Calculated properties

ordered Al0.75In0.25As (#215), uniaxial strain ε = -0.5% along [110] by DFT-PBE (remark: without LO-TO splitting) -> maximum zone-center phonon frequency (no LO-TO splitting) 353 cm^-1
monoclinic zinc tungstate, uniaxial strain ε = +0.75% along [100] by DFT (LDA) -> average volume per atom 10.6 Å^3/atom [measured: unstrained ZnWO4 (P2/c): volume = 11.07 Å³/atom (293 K, diffraction)]
ordered Ga0.5Al0.5As0.25Sb0.75 (#160) by DFT-PBEsol -> average volume per atom 27.5 Å^3/atom
AlB2-type chromium diboride, P = 4 GPa by DFT-r2SCAN (remark: doubtful) -> average volume per atom 7.7 Å^3/atom [measured: CrB2 (P6/mmm) at ambient pressure: volume = 7.82 Å³/atom (diffraction)]
CaIrO3 (Cmcm), +0.8% biaxial strain in the (001) plane by DFT-PBEsol -> maximum first-shell bond length around oxygen 2.042 Å, perpendicular strain ε⊥ along the (001) normal -0.474 %
Ge2As2Te5 (#164), uniaxial strain ε = +2% along [11-20] by rev-vdW-DF2 -> strain energy per atom 2.323 meV atom⁻¹, uniaxial normal stress (compression negative) 1.341 GPa
TiSi2O6 (C2), -2% uniaxial strain along [010] by DFT-r2SCAN -> maximum first-shell bond length around titanium 1.812 Å, mean strain normal to the load axis 0.076 %
intermetallic Zr3Ta3Sn4 (#38) by PET-OMat-S (machine-learned potential) -> lowest zone-center optical phonon frequency (negative if imaginary) 56.04 cm^-1
ordered Hf1.5Zr1.5N2O3 (#8), uniaxial strain ε = +1% along [010] by PET-MAD-S 1.6 (machine-learned potential) -> average volume per atom 14.2 Å^3/atom
ordered In0.5Al0.5Sb (#156), (0001) in-plane biaxial strain of -0.5% by DFT-PBEsol -> average volume per atom 31.6 Å^3/atom
AlGaAs2 (P-4m2) by GW (G0W0 from PBE) -> computed bandgap 1.78 eV
sodium ferrite (#12), uniaxial strain ε = -2% along [001] by PET-OMat-S (machine-learned potential) (remark: doubtful) -> strain energy per atom 2.445 meV atom⁻¹, uniaxial normal stress (compression negative) -3.663 GPa
TiPtSi2 (Pmn21), -3% biaxial strain in the (100) plane by DFT-PBE -> maximum first-shell bond length around titanium 3.034 Å, perpendicular strain ε⊥ along the (100) normal 3.506 %
spinel zirconium(IV) nitride by DFT (LDA) -> avg. NN distance rNN 2.102 Å, cell length a 8.993 Å, first-shell ⟨d⟩ at the Zr site 2.152 Å
BAl2N3 (#119) by PET-MAD-S 1.6 (machine-learned potential) (remark: without LO-TO splitting) -> maximum zone-center phonon frequency (no LO-TO splitting) 1015 cm^-1
barium titanium lead oxide Ba2TiPbO6 (#38), under biaxial strain of +3.6% in the (100) plane, other dimensions fixed by SevenNet-l3i5 (machine-learned potential) -> strain energy per atom 19.20 meV atom⁻¹, half-trace of the in-plane stress tensor (compression negative) 4.985 GPa